Calculated properties

* TlAlO2 (Fd-3m): HSE06@PBE theoretical Eg (direct) 3.807 eV
* ε-Bi2O3: PBE+D3(BJ) theoretical Eg (direct) 2.188 eV; vs experimental value: Bi2O3 (β, tetragonal, P-421c): band gap = 2.58 eV
* Al5BN6 (P3m1, trigonal), at a pressure of 7.5 GPa: r²SCAN+rVV10 theoretical Eg (direct) 4.978 eV
* HfO2 (P4_2/nmc, tetragonal), -3% equibiaxial strain in (001), other strain components zero: HSE06@PBE theoretical Eg (direct) 6.584 eV; vs experimental value: unstrained HfO2 (phase not stated): smallest direct gap = 5.9 eV
* zinc-blende SZn (F-43m, cubic), -1.2% equibiaxial strain in (001): DFT-LDA theoretical Eg (direct) 2.068 eV; vs experimental value: unstrained SZn (zincblende, F-43m): band gap = 3.8 eV (direct)
* ordered W0.25Mo0.75Te2 (P-6m2, hexagonal), -1.2% equibiaxial strain in (0001): rev-vdW-DF2 theoretical Eg (direct) 1.055 eV
* ZrCl4 (P2/c): GW (G0W0@PBE) theoretical Eg (direct) 5.951 eV
* MgO3Si (C2/m, monoclinic): HSE06@PBE theoretical Eg (direct) 6.586 eV; vs experimental value: MgO3Si (enstatite, Pbca): band gap = 8.8 eV (300 K, normal-incidence specular reflectance)
* ordered KTa0.5Nb0.5O3 (P4/mmm, tetragonal): r2SCAN meta-GGA theoretical Eg (direct) 2.376 eV
* Ba2I2O (Ibam, orthorhombic): HSE06@PBE theoretical Eg (direct) 4.481 eV
* ordered In0.5Ga0.5P (P3m1, trigonal), at a pressure of 6 GPa: PW91 theoretical Eg (direct) 0.952 eV; vs experimental value: In0.5Ga0.5P (alloy, F-43m) at ambient pressure: band gap = 1.85 eV (direct)
* Ga2TeSe (P3m1): GW (G0W0@PBE) theoretical Eg (direct) 0.952 eV; vs experimental value: GaTe0.5Se0.5 (alloy, monoclinic, C2/m): band gap = 1.8 eV (nanostructure, photoluminescence)
* HfZr2TiO8 (C222), +3.6% biaxial strain in the (001) plane: HSEsol theoretical Eg (direct) 4.615 eV
* ordered In0.5Al0.5P0.75As0.25 (R3m, rhombohedral): HSE06 hybrid DFT theoretical Eg (direct) 1.679 eV
* rutile GeO2 (P42/mnm), -2% biaxial strain in the (001) plane: GW (G0W0@PBE) theoretical Eg (direct) 3.363 eV; vs experimental value: unstrained GeO2 (rutile, P42/mnm): band gap = 4.6 eV (single crystal, spectroscopic ellipsometry)
* Ag2O2Pb (C2/c, monoclinic), -1.5% equibiaxial strain in (001): r2SCAN meta-GGA theoretical Eg (direct) 1.829 eV
* CaCH2S3Cl (C2/m, monoclinic): HSE06@PBE theoretical Eg (direct) 1.283 eV
* PtS4Se2Sn2, two-dimensional crystal: HSE06@PBE theoretical Eg (direct) 2.384 eV
* AlO3Sc (R32, rhombohedral): DFT (PBEsol) theoretical Eg (direct) 4.522 eV
* O3PbZr (Amm2, orthorhombic), +2% equibiaxial strain in (001): HSE06@PBE theoretical Eg (direct) 3.920 eV
* BaO6SnTi2 (Pmm2, orthorhombic): HSEsol theoretical Eg (direct) 3.382 eV
* NaO3P (R3m, rhombohedral): HSE06@PBE theoretical Eg (direct) 4.987 eV
* ordered Ga0.5Al0.5As (P-4m2, tetragonal), in the GaAlP2 lattice: HSE06@PBE theoretical Eg (direct) 1.989 eV
* C3Si2Zr (P3m1, trigonal): DFT-LDA (remark: doubtful: the gap is so narrow that the bands may be crossed or inverted) theoretical Eg (direct) 0.030 eV